How well do first-principles methods describe C6H12N4O6 (P21/c)?

### Volume
| source | value | notes |
|---|---|---|
| experiment | 9.80 Å³/atom | 200 K, diffraction |
| experiment | 10.02 Å³/atom | 300 K, diffraction |
| experiment | 9.67 Å³/atom | 100 K, diffraction |
| experiment | 10.03 Å³/atom | 294 K, diffraction |
| r2SCAN+rVV10 | 9.13 Å³/atom | calculated |